Calculated properties

| formula | space group | theory | volume per atom [Å³ per atom] | observed |
|---|---|---|---|---|
| Sn2MgY2 | P4/mbm | DFT-PBE | 26.6 | - |
| AsIO4 | P4/n | r2SCAN+D4 | 15.8 | - |
| NbFeAs | F-43m | DFT-r2SCAN | 15.1 | - |
| Bi2TeF4 | R3m | rev-vdW-DF2 | 18.6 | - |
| Th2CN4 | Immm | DFT-r2SCAN | 19.8 | - |
| Y3MgRu2 | P4/mmm | r2SCAN+rVV10 | 22.3 | - |
| TlAuAgLa | F-43m | DFT-PBE | 24.5 | - |
| AgLi4F5 | C2/m | DFT-r2SCAN | 9.8 | - |
| InLiSiTe4 | I-4 | r2SCAN+rVV10 | 31.8 | - |
| CaSb2 | P21/m | r2SCAN+rVV10 | 28.7 | - |
| CaNaSb | P4/nmm | r2SCAN+rVV10 | 28.9 | - |
| VCs2OF5 | I4mm | DFT-r2SCAN | 20.1 | - |
| Ni2PaCaP2 | P-3m1 | DFT-r2SCAN | 17.2 | - |
| Ga2TiHf | P4/mmm | DFT-PBE | 17.2 | - |
| HgCs2O2 | I4/mmm | DFT-r2SCAN | 28.4 | volume = 27.46 Å³/atom (diffraction) |
| Ba2OF2 | P-3m1 | DFT-r2SCAN | 20.3 | - |